Simulation summary

Ta6RhAu in Pm-3 / r²SCAN / bulk elastic modulus 227 GPa
ordered Hg0.25Cd0.75S in P-43m / r²SCAN+rVV10 / magnetization M 0.00 Bohr magnetons per atom
YFe2Si2 in I4/mmm / GGA-PBEsol / surface energy γ of the lowest-energy face in its most stable termination 1.01 J m⁻² / WF of the most easily formed facet in its most stable termination 2.88 eV
Ba4PtTi3O12 in R-3m / r²SCAN / theoretical density 6.61 g/cc / signed distance to the hull of all other phases (positive above) 3 meV per atom / atomization energy per atom 6.09 eV/atom
linnaeite (Co3S4), (100) surface / r²SCAN / fluorine adsorption energy calculated with the r²SCAN functional 0.621 eV
ordered BeGe0.5Si0.5N2 in I-4, start: r²SCAN / GW (G₀W₀@r²SCAN) / theoretical VBM–CBM gap 5.41 eV
FeSi-type RuSi in P213 / DD-r²SCANH with spin-orbit coupling / theoretical VBM–CBM gap 0.33 eV; vs observed: band gap 0.31 eV (activated resistivity)
olivine-type Na2ZnCl4 / r²SCAN+rVV10 / theoretical VBM–CBM gap 5.30 eV
tetragonal LaVO4 / HSE / theoretical direct gap E_g^dir 4.61 eV
ordered GeTe0.5S0.5 (10-14) in R3m / r²SCAN+rVV10 / surface energy γ 0.30 J m⁻²
Ca2In (210) in Pnma / r²SCAN / r2SCAN energy change on adsorption of H2O without dissociation -1.09 eV
CaZnGe in P63/mmc / r²SCAN / cell volume per atom 21.9 A^3/atom